Simulation summary

- tetragonal PbTiO3 [P4mm, No. 99]: PBEsol ε(0) 75.5; vs measured: static permittivity 200 (perovskite, approximate value)
- alpha-NiS, under uniaxial strain of +1.5% in the [1-100] direction: LDA cell volume per atom 12.5 Å³/atom; vs measured: unstrained NiS (P63/mmc): volume 13.60 Å³/atom (diffraction)
- RuNiCu [P3m1], on the lattice of CoNiCu: PBEsol nearest-neighbor distance averaged over all atoms 2.430 Å, average Ru-site bond length (12 nearest neighbors) 2.488 Å
- rock salt RbF [Fm-3m, No. 225]: PBEsol modulus of rigidity (Hill average) 14.48 GPa, isotropic Young's modulus in the Voigt–Reuss–Hill (VRH) scheme 37.26 GPa, elastic stiffness coefficient c11 60.09 GPa, elastic stiffness coefficient c12 13.63 GPa, elastic stiffness coefficient c44 10.45 GPa; vs measured: shear modulus 12.7 GPa, Young's modulus 33.35 GPa (NaCl structure, polycrystal, 298 K, Voigt-Reuss-Hill average of single-crystal constants, from single-crystal elastic constants), C11 55.25 GPa (NaCl structure, single crystal, 298 K, adiabatic, ultrasonic), C12 14 GPa (NaCl type, single crystal, 298 K), C44 9.1 GPa (rock salt, single crystal)
- Rb5Fe2NiO6 [I-42d, No. 122]: PBE+U net magnetization 0.36 Bohr magnetons per atom
- Ga2NP [R3m, No. 160]: PBEsol mass per unit volume 4.926 g/cm³, nearest-neighbor distance averaged over all atoms 2.064 Å, unit-cell edge length a 3.510 Å, lattice parameter c 17.48 Å, mean distance between the Ga site and its first-shell neighbors 2.119 Å
- B3Ta3N8 [Pm, No. 6]: PET-OMat-S+D3(BJ) (machine-learned potential) cell volume per atom 11.1 Å³/atom
- Pb5C3Ge2 [R3m, No. 160], under an applied pressure of 1 GPa: PBE unit-cell edge length a 3.746 Å, lattice parameter c 57.97 Å, mass per unit volume 8.606 g/cm³, nearest-neighbor distance averaged over all atoms 2.479 Å, minimum first-shell coordination distance d_min of Pb 2.302 Å, longest Pb–neighbour distance in the first coordination sphere 2.956 Å
- Li7Mn4CoO12 [C2, No. 5], (001) plane strained biaxially by +1%: PET-OMat-S (machine-learned potential) (remark: not the ground state) E(ε) − E(0) 1.692 meV/atom, mean in-plane stress σ_∥ (positive = tensile) 3.021 GPa
- hexagonal MoP, (10-10) plane strained biaxially by -3%: PET-OMAD-S (machine-learned potential) E(ε) − E(0) 32.57 meV/atom, mean in-plane stress σ_∥ (positive = tensile) -12.80 GPa
- AuInCr4S8 [F-43m, No. 216], alternating spin-up and spin-down (001) planes: HSE06 computed VBM–CBM gap 1.51 eV
- SnSiC2 [P3m1], -3% uniaxial strain along [0001]: PW91 m_e* 0.39 m_0
- BaCdAs2O7 [P-1, No. 2]: PBEsol cell volume per atom 14.6 Å³/atom
- ZrSiSe4 [P-4m2, No. 115], under an applied pressure of 2 GPa: PBE density of states within about 0.2 eV of the Fermi energy 0.173 states/eV per atom
- MoCoSi [P-62m, No. 189], under uniaxial strain of +1.5% in the [11-20] direction: PW91 density of states within about 0.2 eV of the Fermi energy 1.095 states/eV per atom
- CsCl-type AlRu, under uniaxial strain of -1% in the [111] direction: LDA cell volume per atom 12.8 Å³/atom; vs measured: unstrained AlRu (Pm-3m): volume 13.39 Å³/atom (diffraction)
- Na2MgSn [P63/mmc, No. 194], under uniaxial strain of -1% in the [0001] direction: PBEsol (remark: without LO-TO splitting) highest phonon wavenumber at q = 0 (without LO–TO splitting) 212 cm^-1
- InGa3Se3S [P3m1, No. 156], under uniaxial strain of +3% in the [1-100] direction: PBE+D3(BJ) (remark: without LO-TO splitting) highest phonon wavenumber at q = 0 (without LO–TO splitting) 296 cm^-1
- InScAl4N6 [Cm, No. 8]: PBEsol cell volume per atom 11.8 Å³/atom
- Mg2GeSiO6 [Cc, No. 9]: r2SCAN unit-cell edge length a 10.29 Å, lattice constant b 8.824 Å, lattice parameter c 5.387 Å, mass per unit volume 3.611 g/cm³, nearest-neighbor distance averaged over all atoms 1.740 Å, β (conventional cell) 112.7 degrees
- TiScO3 [R3c, No. 161]: SevenNet-l3i5 (machine-learned potential) cell volume per atom 11.3 Å³/atom
- SnPt2SSe5, free-standing 2D crystal, +1% in-plane uniaxial strain perpendicular to the shortest lattice vector, other dimensions fixed: MACE-MPA-0 (machine-learned potential) E(ε) − E(0) 0.849 meV/atom, uniaxial stress as force per unit width (positive for tension) 0.675 N/m
- TiSiN2O [Cc, No. 9], under uniaxial strain of +0.5% in the [001] direction: SevenNet-0 (machine-learned potential) cell volume per atom 14.5 Å³/atom
- PdCoNi6 [P4/mmm, No. 123]: WC net magnetization 0.73 Bohr magnetons per atom